First-principles data

In the lab, Tl2HgSnTe4 (I-42m) shows a volume of 31.54 Å³/atom (175 K, diffraction). Tl₂HgSnTe₄ (I4̄2m, no. 121) was studied in vdW-DF3-opt1, where its volume equals 31.7 Å³/atom.
Ta2Rh3 (Fdd2) was studied in PET-OMat-S (machine-learned potential), where its volume equals 15.7 Å³/atom.